Simulation summary

tetragonal BaS<sub>2</sub> in I4/mcm, No. 140 by PBEsol+SOC => theoretical direct band gap 1.619 eV
MgZn4S5 in R3m by r2SCAN => theoretical direct band gap 2.795 eV
cubic HfAg<sub>3</sub>NaS<sub>4</sub> in P-43m, No. 215 by HSE12s => theoretical direct band gap 3.082 eV
In2AlP2As in Cm by HSE06 => theoretical direct band gap 1.701 eV, directionally averaged hole effective mass (harmonic mean) 0.229 m₀
Sr2Ca2IBr7 in Cm by mTASK => theoretical direct band gap 6.682 eV
monoclinic ordered Cs<sub>0.4</sub>Li<sub>0.6</sub>I in C2/m, No. 12, pressure: 6 GPa by HSE06 => theoretical direct band gap 4.970 eV
trigonal Bi<sub>4</sub>Mg<sub>5</sub>Sr in P-3m1, No. 164 by rMS-RPBEl (remark: doubtful: the gap is so narrow that the bands may be crossed or inverted) => theoretical direct band gap 0.092 eV
hexagonal InRbPH in P6<sub>3</sub>mc, No. 186 by HSE06 => theoretical direct band gap 2.065 eV
orthorhombic ordered Sn<sub>0.25</sub>Si<sub>0.75</sub> in Pmmn, No. 59, uniaxial [010] strain of -1.5% by HSE06 => theoretical direct band gap 0.970 eV
monoclinic ZnAg<sub>2</sub>SiO<sub>4</sub> in Pc, No. 7, (001) biaxial strain, ε<sub>∥</sub> = +3%, ε<sub>⊥</sub> = 0 by HSE06 => theoretical direct band gap 2.215 eV, E<sub>strain</sub> 15.41 meV/atom, ⟨σ<sub>∥</sub>⟩ (tension positive) 5.868 GPa
K2TeCl4 in I4/mmm by BEEF-vdW => theoretical direct band gap 2.091 eV
cubic LuBa<sub>2</sub>PO<sub>6</sub> in Fm-3m, No. 225 by HISS+SOC => theoretical direct band gap 7.175 eV
tetragonal Ni<sub>4</sub>ZrTi<sub>2</sub>Sb<sub>4</sub> in I-42m, No. 121, strained +1.5% in shear between [100] and [001] by DD-r2SCANH+SOC => theoretical direct band gap 1.325 eV
GeS in P3m1, +1% biaxial strain in the (0001) plane by HSE12s => theoretical direct band gap 2.186 eV [lab value: unstrained GeS (Pnma): smallest direct gap = 1.6 eV (single crystal, room-temperature absorption)]
orthorhombic Ta<sub>2</sub>O<sub>5</sub> in Pmmn, No. 59, (001) biaxial strain, ε<sub>∥</sub> = -3%, ε<sub>⊥</sub> = 0 by HSE06 => theoretical direct band gap 4.758 eV [lab value: unstrained Ta2O5 (Amm2): band gap = 4.0 eV (powder, diffuse reflectance)]
rhombohedral ordered Mg<sub>0.5</sub>Cd<sub>0.5</sub>O in R-3m, No. 166 by MVS => theoretical direct band gap 2.755 eV
ScInN2 in R3m, +1.5% uniaxial strain along [0001] by r2SCANh => theoretical direct band gap 2.231 eV
tungstenite (WS<sub>2</sub>) in P6<sub>3</sub>/mmc, No. 194 by MN12-SX => theoretical direct band gap 2.384 eV [lab value: smallest direct gap = 1.98 eV (300 K, A exciton transition energy, exciton binding not added)]
Sn2Pt2S7Te in Cm, +3.6% shear strain between [001] and [010] by HSE06 => theoretical direct band gap 1.453 eV, E<sub>strain</sub> 2.188 meV/atom, shear stress component 0.840 GPa
orthorhombic TiHfGe<sub>2</sub>O<sub>8</sub> in Cmm2, No. 35, with the lattice vectors of HfSnGe<sub>2</sub>O<sub>8</sub> by mBEEF => theoretical direct band gap 2.239 eV
orthorhombic ZnPbSe<sub>2</sub> in Pmn2<sub>1</sub>, No. 31 by HISS => theoretical direct band gap 2.458 eV
Ge2Si in I41/amd by HLE17 => theoretical direct band gap 0.923 eV
rhombohedral AuCa<sub>2</sub>O<sub>2</sub>Br in R-3m, No. 166, (0001) plane strained biaxially by -1.5% by PBEsol => theoretical direct band gap 2.851 eV
Bi4Te3S3 in Pmn21, +2.25% shear strain between [010] and [100] by HSE06+D3(BJ) => theoretical direct band gap 1.241 eV [lab value: unstrained Bi2Te1.5S1.5 (alloy, R-3m): band gap = 0.2 eV (ARPES at 10-80 K)]